{"formula": "chalcopyrite MgP2Si", "xc": "HSE", "cell volume per atom [Å^3/atom]": 20.8, "observed": "volume 20.65 Å³/atom (diffraction)"}
{"formula": "CsHoZnTe3", "sg": "Cmcm", "xc": "BLYP", "unit-cell parameter a [Å]": 4.552, "unit-cell parameter b [Å]": 17.814, "lattice parameter c [Å]": 12.020, "observed": "a = 4.376, b = 16.721, c = 11.582 Å (153 K, diffraction, on the paper's own axes)"}
{"formula": "LiGaS2", "sg": "Pna21", "xc": "BLYP", "unit-cell parameter a [Å]": 6.701, "unit-cell parameter b [Å]": 8.011, "lattice parameter c [Å]": 6.402, "observed": "a = 6.516, b = 7.864, c = 6.221 Å (powder X-ray diffraction, on the paper's own axes)"}
{"formula": "terbium iron oxide (TbFeO3)", "sg": "Pnma, #62", "xc": "HSE06+D3", "remark": "4f levels left out", "calculated minimum direct band gap [eV]": 3.62}
{"formula": "cubic O3Y2", "xc": "r2SCAN0", "calculated minimum direct band gap [eV]": 6.77, "observed": "band gap 5.6 eV (approximate)"}
{"formula": "OSeTh", "sg": "P4/nmm, #129", "xc": "GGA-PBE", "formation energy from the elements [eV atom⁻¹]": -2.90}
{"formula": "GeMnP2", "sg": "I-42d, #122", "xc": "PBE+D3", "remark": "D3 may have made this false", "Mn spin moment [μ_B]": 3.23}
{"formula": "CoP3", "sg": "Im-3", "xc": "LAK", "unit-cell parameter a [Å]": 7.777, "observed": "a = 7.706 Å (skutterudite)"}
{"formula": "1T-PtS2", "xc": "RPBE", "remark": "it relaxed far from the starting structure; without LO-TO splitting", "highest Γ-point phonon frequency [cm-1]": 318, "observed": "PtS2 (P-3m1): highest zone-centre phonon 343 cm⁻¹ (film, Raman)"}
{"formula": "CsCl-type AuCs", "sg": "Pm-3m, #221", "xc": "r²SCAN", "formation energy from the elements [eV atom⁻¹]": -0.36}
{"formula": "barium strontium titanium oxide (Ba3Sr2Ti5O15)", "sg": "C2/m, #12", "xc": "revPBE", "high-frequency dielectric constant ε∞": 6.55}
{"formula": "B2 IrLu", "xc": "HSE", "formation energy from the elements [eV atom⁻¹]": -1.01, "observed": "formation enthalpy -171 kJ/mol (298 K, high temperature calorimetry)"}
{"formula": "rutile-type F2Ni", "xc": "RPBE", "vL [km s⁻¹]": 5.66, "transverse speed of sound [km s⁻¹]": 2.96, "Debye temperature [K]": 422, "observed": "longitudinal speed of sound 6.147 km/s (rutile, 300 K, isotropic Hill average from single-crystal elastic constants, ultrasonic pulse), transverse speed of sound 3.088 km/s (rutile, 300 K, isotropic Hill average from single-crystal elastic constants, ultrasonic pulse), Debye temperature 459 K (single crystal, from elastic constants)"}
{"formula": "orthorhombic LaO3Sc", "xc": "DFT-LDA", "cell volume per atom [Å^3/atom]": 12.7, "observed": "volume 13.31 Å³/atom (diffraction)"}
{"formula": "orthorhombic BH4Li", "xc": "r2SCAN0", "formation energy from the elements [eV atom⁻¹]": -0.39, "observed": "formation enthalpy -190 kJ/mol (at 298 K, by solution calorimetry)"}
{"formula": "α-Bi2Mg3", "xc": "vdW-DF2", "formation energy from the elements [eV atom⁻¹]": -0.25, "observed": "formation enthalpy -126.8 kJ/mol"}
{"formula": "skutterudite RhSb3", "xc": "r²SCAN", "unit-cell parameter a [Å]": 9.314, "observed": "a = 9.226 Å (skutterudite)"}
{"formula": "calcium zinc phosphide (CaZn2P2)", "sg": "P-3m1, #164", "xc": "revTPSS", "formation energy from the elements [eV atom⁻¹]": -0.69}
{"formula": "fluorapatite (Ca5FO12P3)", "xc": "revPBE", "unit-cell parameter a [Å]": 9.638, "lattice parameter c [Å]": 6.962, "observed": "a = 9.394, c = 6.897 Å (diffraction)"}
{"formula": "mercury chromium selenide (HgCr2Se4)", "sg": "Fd-3m, #227", "xc": "vdW-DF-cx", "Cr spin moment [μ_B]": 2.84, "observed": "ordered moment 3 μB (for Cr, 2 K, saturation magnetization per Cr ion)"}
{"formula": "hexagonal InSc3", "sg": "P63/mmc, #194", "xc": "DFT-LDA", "Sc spin moment [μ_B]": 0.20, "observed": "ordered moment 0.051 μB (for Sc, magnetisation)"}
{"formula": "polydymite (Ni3S4)", "xc": "vdW-DF3-opt2", "cell volume per atom [Å^3/atom]": 14.8, "observed": "volume 15.10 Å³/atom (diffraction)"}
{"formula": "Sr2Nb2O7", "sg": "Cmc21", "xc": "GGA-PBEsol", "remark": "of the electrons alone, at long wavelengths", "index of refraction": 2.20, "linear birefringence": 0.145, "observed": "refractive index 2.06 (at 589 nm, least principal value)"}
{"formula": "LaOBr", "sg": "P4/nmm", "xc": "GGA-PBE", "remark": "it relaxed far from the starting structure", "unit-cell parameter a [Å]": 4.087, "lattice parameter c [Å]": 8.871, "observed": "a = 4.159, c = 7.392 Å"}